Simulation summary

PBE+D3(BJ) predicts that InGaSSe (R3m) has an average volume per atom of 25.1 A^3/atom.

PBE0@PBE predicts that a 2D sheet of tungsten disulfide has a calculated minimum vertical band gap of 2.971 eV.

PBE+D3(BJ) predicts that Sn3SSe4Te (P3m1) has an E_f of -0.33 eV/atom.

Measurements on CuSe (P63/mmc) find a = 3.94, c = 17.25 Å (klockmannite, approximately B18 type, subcell; superstructure a'=12a) and a density of 5.99 g/cm³ (klockmannite (α)). r2SCAN gives klockmannite copper(II) selenide (P63/mmc, hexagonal) a lattice parameter a of 3.987 Å, a cell parameter along the c axis of 17.34 Å, a crystal density of 5.948 g cm⁻³, a mean nearest-neighbor separation of 2.364 Å, a d_min(Se–first shell) of 2.302 Å and a maximum first-shell bond length around selenium of 2.471 Å.

r2SCAN gives intermetallic PtAu (P-6m2, hexagonal) (uniaxially strained by -1% along [0001]) an average volume per atom of 16.4 A^3/atom.

PBEsol predicts that intermetallic GdIr3 (Pm-3m, cubic) has a near-Fermi-level density of states (DOS, window half-width ≈ 0.2 eV) of 1.015 states/eV per atom, an average band velocity magnitude at E_F of 4.255 10⁵ m/s, a spin polarization P close to the Fermi level of 13.21 % and a max. atomic spin moment m_s of 6.743 Bohr magnetons.

PBE predicts that tungsten dioxide (P42/mnm, tetragonal) (keeping the CrO2 lattice) has a near-Fermi-level density of states (DOS, window half-width ≈ 0.2 eV) of 0.556 states/eV per atom.

PBE predicts that cadmium selenate (Cmcm, orthorhombic) (uniaxially strained by +1.5% along [100]) has a conduction-band effective mass of 0.36 m0.

PBE predicts that CuZnO2 (P-4m2) has a total magnetic moment per atom of 0.23 μB/atom.

GFN1-xTB (tight binding) predicts that MoSeS (C2/m) (-1% biaxial strain in the (100) plane) (remark: doubtful: it relaxed to a cell whose proportions differ from the given one's by over 8%) has a conduction-band effective mass of 1.22 m0.

In experiments on AlB12C2 (R-3m), a = 5.63, c = 12.29 Å (rhombohedral, hexagonal axes). PBEsol predicts that AlB12C2 (R-3m, rhombohedral) has a crystal density of 2.610 g cm⁻³, a mean nearest-neighbor separation of 1.671 Å and a lattice parameter a of 5.608 Å.

MACE-MPA-0 (machine-learned potential) predicts that the titanium niobium oxide TiNbO4 (I-4m2, tetragonal) (ε_biax = -1.2% in the (001) plane) has a strain energy of 3.305 meV per atom and a direction-averaged in-plane stress σ_ip (positive for tension) of -3.569 GPa.

HSE06@PBE predicts that yttrium(III) selenide (Pnma, orthorhombic) (ε_biax = -1% in the (001) plane) has a calculated minimum vertical band gap of 1.140 eV.

PBE gives the magnesium copper sulfide Mg3CuS4 (P-6m2, hexagonal) (remark: doubtful) an average volume per atom of 21.2 A^3/atom.

PET-OMat-S (machine-learned potential) predicts that HfV2O7 (Pa-3) (+2.4% biaxial strain in the (111) plane, other dimensions held) has a strain energy of 11.80 meV per atom and a direction-averaged in-plane stress σ_ip (positive for tension) of 4.372 GPa.

SevenNet-l3i5 (machine-learned potential) gives RuWCN (P3m1, trigonal) (remark: without LO-TO splitting) a highest optical phonon frequency at Γ of 867 1/cm.

PBEsol predicts that the cobalt zinc oxide CoZnO2 (P3m1, trigonal) (FM) (remark: doubtful) has a near-Fermi-level density of states (DOS, window half-width ≈ 0.4 eV) of 0.505 states/eV per atom and a spin polarization P close to the Fermi level of -83.38 %.

WC gives the titanium ruthenium aluminum carbide Ti5RuAlC3 (R3m, rhombohedral) (uniaxially strained by +3% along [0001]) a calculated band gap of 0.00 eV.

PBE gives Co4GeSi3 (R3, rhombohedral) (+2% strain along the [11-20] axis, no transverse cell relaxation) a mean nearest-neighbor separation of 2.341 Å, a d_min(Co–first shell) of 2.322 Å and a maximum first-shell bond length around cobalt of 2.840 Å.

r2SCAN predicts that B2 AuZn (remark: without LO-TO splitting) has a highest optical phonon frequency at Γ of 137 1/cm.

PBEsol predicts that HgZn3S3Te (Cm, monoclinic) (uniaxially strained by -0.75% along [001]) has a strain energy of 0.223 meV per atom and a uniaxial stress σ (positive in tension) of -0.417 GPa.

PBEsol predicts that the magnesium tin zinc oxide Mg4SnZnO6 (P2/m, monoclinic) has a calculated band gap of 0.92 eV.

r2SCAN+D4 gives cubic BiAlO3 (P = 2.5 GPa) a calculated minimum vertical band gap of 2.387 eV.

As measured, Rh (Fm-3m) has a shear modulus of 153 GPa, a Young's modulus of 378 GPa, a Poisson's ratio of 0.26 (polycrystal, 295 K), a longitudinal speed of sound of 6190 m/s, a transverse speed of sound of 3.47 km/s and a Debye temperature of 478 K (calorimetric, low-temperature limit). PBEsol gives rhodium (Fm-3m, cubic) (remark: doubtful) a Voigt–Reuss–Hill shear modulus of 175.1 GPa, an aggregate Young's modulus Y (VRH) of 439.1 GPa, a Poisson's ratio (Voigt–Reuss–Hill average) of 0.254, a polycrystalline longitudinal sound velocity of 6.484 km s⁻¹, a transverse elastic wave velocity in the polycrystal of 3.724 km s⁻¹ and a Debye temperature Θ_D from the average sound velocity of 516.7 K.

SCAN gives LaY (P-6m2) (+2.4% biaxial strain in the (0001) plane) an average volume per atom of 36.4 A^3/atom.

r2SCAN+rVV10 predicts that BiSbTe3 (R3m) has a calculated minimum vertical band gap of 0.231 eV.

MACE-MPA-0 (machine-learned potential) gives LiScNb2O6 (P4/mmm) an E_f of -2.46 eV/atom.

PBEsol predicts that GaVC2 (R3m) has a directionally averaged hole effective mass (harmonic mean) of 0.881 m0.

In the lab, HCdOCl (P63mc) shows a volume of 14.87 Å³/atom (diffraction). PBE gives HCdOCl (P63mc, hexagonal) an average volume per atom of 16.1 A^3/atom.

PBEsol gives the potassium mercury oxide K2HgO2 (I4/mmm, tetragonal) (uniaxially strained by +1% along [110]) a mean lateral strain ε_lat of -0.148 %.

When unstrained HgCl (I4/mmm) is measured, the volume is 27.35 Å³/atom (diffraction). r2SCAN+D3(BJ) gives calomel (mercurous chloride) (ε_biax = -2% in the (100) plane) an average volume per atom of 27.1 A^3/atom.

HSE06 gives Mg5ZnO6 (P2/m) a calculated minimum vertical band gap of 5.365 eV.